Within PBEsol0, CuAu-ordered Ga2PAs (P-4m2) is found to have a calculated band gap of 2.13 eV. As measured, Ga2PAs (alloy, F-43m) has a band gap of 2.0 eV (300 K).

NiAl₂ (P3̄m1) (uniaxial strain ∥ [0001]: -1.6%) was studied in PW91 (remark: doubtful), where its mean Fermi velocity equals 5.888 10⁵ m/s.

Within PET-OMAD-S (machine-learned potential), NaLaHfSnO₆ (I4̄) (uniaxial strain ∥ [110]: -0.8%) is found to have an energy relative to the unstrained cell of 0.480 meV/atom and a uniaxial stress, positive in tension of -1.705 GPa.

Within PBE+D3, LiAu (P2/m) (remark: doubtful: it includes the strain energy of another functional's geometry) is found to have an energy of formation of -0.44 eV per atom.

Pd2GeSi (Pmc21) (+1.5% biaxial strain in the (001) plane) was studied in DFT-PBEsol, where its lattice constant a equals 3.571 Å, its lattice constant b equals 6.238 Å, its lattice constant c equals 5.547 Å, its density equals 8.427 g/cm³, its mean distance to the nearest neighbour equals 2.452 Å and its shortest distance from Si to its first shell of neighbours equals 2.416 Å.

MoAg (Cmmm) was studied in MACE-MPA-0 (machine-learned potential) (remark: without LO-TO splitting), where its top optical phonon equals 173 cm⁻¹.

Pt₃Ni₄ (C2/m) (AFM, alternating (010) planes) was studied in DFT-PBE, where its largest spin moment on one atom equals 0.219 μB and its energy relative to the ferromagnetic start equals 53.49 meV per Ni atom.

Within MACE-MPA-0 (machine-learned potential), Sn₂GeSe₃ (P3̄m1) ((0001) plane strained biaxially by -0.75%) is found to have a volume of 25.7 Å³ per atom.

Within PBE+D3(BJ), BiSb3Se2Te3S (Cm) is found to have a volume of 29.1 Å³ per atom.

Within GFN1-xTB (tight binding), ordered Ga₀.₂₅Al₀.₇₅P₀.₇₅As₀.₂₅ (R3m) (uniaxial strain ∥ [0001]: +2%) is found to have a volume of 21.9 Å³ per atom.

CoAl₂ (P3̄m1) (at 2 GPa) was studied in DFT-PBE, where its density of states within about 0.2 eV of the Fermi level equals 0.586 states/eV per atom, its spin polarisation near the Fermi level equals -4.17 % and its largest spin moment on one atom equals 0.487 μB.

Within PET-OMAD-S (machine-learned potential), ordered Hf₀.₂₅Zr₀.₂₅Ti₀.₅Si (Pm) (uniaxial strain ∥ [010]: +3%) is found to have an energy relative to the unstrained cell of 7.972 meV/atom and a uniaxial stress, positive in tension of 5.578 GPa.

Na2Bi2SO3 (Imm2) (at 4 GPa) was studied in DFT-PBE, where its volume equals 19.0 Å³ per atom.

ordered Zr₀.₂₅Ti₀.₇₅O₂ (C2/m) (at 12 GPa) was studied in DFT (LDA), where its calculated smallest direct gap equals 2.289 eV.

Within rSCAN, BiNbO₄ (Cmmm) is found to have a hole mass (harmonic mean over directions) of 0.373 m_e.

Within DFT (LDA), AlB2-type ThNi₂ is found to have a density of states within about 0.2 eV of the Fermi level of 1.065 states/eV per atom and a mean Fermi velocity of 3.015 10⁵ m/s.

NiAsP3 (P-1) was studied in DFT-PBE, where its largest spin moment on one atom equals 0.000 μB.

Within DFT-PBE, B₃Al₃N₅P (P3m1) is found to have a density of 3.158 g/cm³, a mean distance to the nearest neighbour of 1.706 Å, a lattice constant a of 2.972 Å, a lattice constant c of 14.73 Å and a mean distance from the B site to its first shell of neighbours of 1.716 Å.

Within r2SCAN+rVV10, La₂GeBr₂ (R3̄m) is found to have a mean electron mass of 0.42 electron masses.

Within DFT-PBEsol, antiperovskite Mn₃GaC (Pm3̄m) (spin-unpolarized) is found to have a volume of 10.4 Å³ per atom. In the lab, Mn3GaC (Pm-3m) shows a volume of 11.83 Å³/atom (diffraction).

Within DFT-PBEsol, Co₃Ni₂Si₁₀ (C2/m) ((001) plane strained biaxially by -3%) is found to have a density of states within about 0.4 eV of the Fermi level of 0.194 states/eV per atom, an energy relative to the unstrained cell of 23.32 meV/atom and a mean in-plane stress, positive in tension of -10.21 GPa.

body-centered cubic Nb was studied in DFT-PBE, where its volume equals 18.1 Å³ per atom. Experiment gives Nb (Im-3m) a volume of 17.98 Å³/atom (diffraction).

KScZr₂O₆ (Pmm2) was studied in SCAN, where its volume equals 14.1 Å³ per atom.

CdI2-type MgI2 (P-3m1) was studied in DFT (LDA), where its energy of formation equals -1.52 eV per atom. When it is measured, the formation enthalpy is -84.8 kcal/mol.